Simulation summary

Compound	Space group	Case	lab value	Theory	Remark	Formation energy [eV atom⁻¹]
ZrPtSi	F$\bar{4}$3m, no. 216	-	-	MACE-MPA-0 (machine-learned potential)	-	-1.0
SnSiGe2	R3m	-	-	DFT-PBE	-	0.1
Hf$_2$ZrCN$_2$	C2/m, no. 12	C2/m ordered phase	-	DFT-PBEsol	doubtful: it includes the strain energy of another functional's geometry	-1.8
RuAl$_5$Cu	P$\bar{6}$m2, no. 187	-	-	SevenNet-l3i5 (machine-learned potential)	-	-0.2
KMgBiH₆	P3m1, No. 156	-	-	rSCAN	doubtful: it includes the strain energy of another functional's geometry	0.1
CdPd	Pm-3m	-	-	DFT (LDA)	-	-0.4
ZnSiN$_2$	R$\bar{3}$m, no. 166	-	-	PBE+D3(BJ)	-	-0.5
Al$_5$N$_2$PAs$_2$	R3m, no. 160	-	-	PET-OMAD-S (machine-learned potential)	-	-0.5
YGaAl4N6	Cm	-	-	DFT-PBE	doubtful: it includes the strain energy of another functional's geometry	-1.3
Ba2SnPbO6	I4/m	-	-	DFT-r2SCAN	doubtful: it includes the strain energy of another functional's geometry	-2.2
Ta$_3$SnS$_6$	P6$_3$/mcm, no. 193	-	-	DFT-PBE	-	-1.0
HfTi3Nb2N6	P3m1	-	-	MACE-MPA-0 (machine-learned potential)	-	-1.5
Hf$_2$CrN$_3$	C2/c, no. 15	-	-	DFT-r2SCAN	doubtful: it includes the strain energy of another functional's geometry	-1.6
ScYO3	P3m1	-	-	DFT (LDA)	-	-3.9
L12 ScAl$_3$	Pm$\bar{3}$m, no. 221	-	formation enthalpy = -174 kJ/mol (L12 ordered cubic, 300 K)	PET-OMAD-S (machine-learned potential)	-	-0.5
TiNbO4	Cmmm	-	-	DFT-r2SCAN	-	-3.0
BaSrHfGeO$_6$	F$\bar{4}$3m, no. 216	-	-	DFT-PBEsol	-	-3.0
PdIrSi$_2$	P2$_1$/m, no. 11	-	-	WC	doubtful: it includes the strain energy of another functional's geometry	-0.7
CeMoSi	P4/nmm, no. 129	-	-	DFT-PBEsol	-	-0.4
CuAu-type In$_{0.5}$Ga$_{0.5}$As	-	-	-	PET-MAD-S 1.6 (machine-learned potential)	-	-0.4
MnFePt$_2$	Pmmm, no. 47	-	-	PW91	-	-0.4
YCoTeO6	P-31c	-	-	PBE+U	-	-2.2
Ca$_2$CuO$_2$Cl$_2$	I4/mmm, no. 139	-	-	DFT (LDA)	-	-2.5
Ir$_3$Al	Pm$\bar{3}$m, no. 221	-	-	DFT-r2SCAN	-	-0.4
CoGa$_3$	P4$_2$/mnm, no. 136	-	formation enthalpy = -118 kJ/mol, or -0.305 eV per atom (give or take 0.023, by high-temperature direct synthesis calorimetry)	DFT-PBE	-	-0.3
CaVS3	P4mm	-	-	SevenNet-0 (machine-learned potential)	doubtful: it relaxed to a cell whose proportions differ from the given one's by over 8%	-1.2
Sr$_3$SnTi$_2$O$_9$	Cmmm, no. 65	-	-	MACE-MPA-0 (machine-learned potential)	-	-3.0
ordered SnS$_{0.5}$Se$_{0.25}$Te$_{0.25}$	Pm, no. 6	-	-	rev-vdW-DF2	-	-0.5
MnPtCu	P3m1, no. 156	-	-	DFT-PBEsol	not the ground state	0.0
ErVO$_4$	I4$_1$/amd, no. 141	-	-	PBE+U	-	-3.2
TiNbRu$_2$	Pmma, no. 51	-	-	DFT-r2SCAN	doubtful: it includes the strain energy of another functional's geometry	-0.6
Sb3AlAs4	Pmm2	-	-	DFT-PBE	-	0.0